DFT results

* ordered Zr0.5Ti0.5C in R-3m: DFT-PBE average volume per atom 12 A^3/atom
* LaCu2Ge2 in I4/mmm: DFT-PBEsol average volume per atom 18 A^3/atom
* Au3AlGa2Te6 in Cm: DFT-PBE average volume per atom 33 A^3/atom
* B3As2Sb in P3m1: DFT-PBEsol average volume per atom 15 A^3/atom
* Hf6ZrInN8 in Fm-3m: PET-OMAD-S (machine-learned potential) average volume per atom 12 A^3/atom
* ordered SnS1.5Se0.5 in Cm: PBE+D3(BJ) average volume per atom 23 A^3/atom
* SrCaMo2O8 in I-4: DFT-PBE average volume per atom 14 A^3/atom
* Fe2Cu4PtNi in Amm2: PET-OMat-S (machine-learned potential) average volume per atom 12 A^3/atom
* HfSiC2 in R3m: DFT-r2SCAN average volume per atom 13 A^3/atom
* bcc indium metal: PET-OMat-S (machine-learned potential) average volume per atom 28 A^3/atom; vs measured: In (I4/mmm): volume = 25.49 Å³/atom (diffraction)
* chalcopyrite cadmium tin diarsenide in I-42d: PBE+D3 average volume per atom 28 A^3/atom
* CuPt-ordered InP0.5As0.5: DFT-r2SCAN average volume per atom 27 A^3/atom
* osbornite (titanium mononitride): PET-OMAD-S (machine-learned potential) average volume per atom 9 A^3/atom; vs measured: volume = 9.49 Å³/atom (diffraction)
* HfSiN2O in Cm: DFT-PBE average volume per atom 15 A^3/atom
* Nb2AsP in Imm2: DFT-PBEsol average volume per atom 16 A^3/atom
* GeSn2N4 in I-42d: DFT (LDA) average volume per atom 13 A^3/atom
* RuIrGe2 in Pmn21: DFT-PBEsol average volume per atom 15 A^3/atom
* MoTe2 in P21/m: r²SCAN+D3(BJ) average volume per atom 26 A^3/atom; vs measured: MoTe2 (P63/mmc): volume = 24.96 Å³/atom (diffraction)
* SnGe2Si in Cm: GFN1-xTB (tight binding) average volume per atom 25 A^3/atom
* HfZrO4 in Pmmn: MACE-MPA-0 (machine-learned potential) average volume per atom 12 A^3/atom
* ZrSiC2 in R3m: DFT-PBEsol average volume per atom 13 A^3/atom
* Al2GaP3 in Cmc21: DFT-PBEsol average volume per atom 21 A^3/atom
* bcc elemental iron: MEAM (force field) average volume per atom 12 A^3/atom; vs measured: volume = 11.77 Å³/atom (300 K, diffraction)
* La2GaAlO6 in R-3: MACE-MPA-0 (machine-learned potential) average volume per atom 12 A^3/atom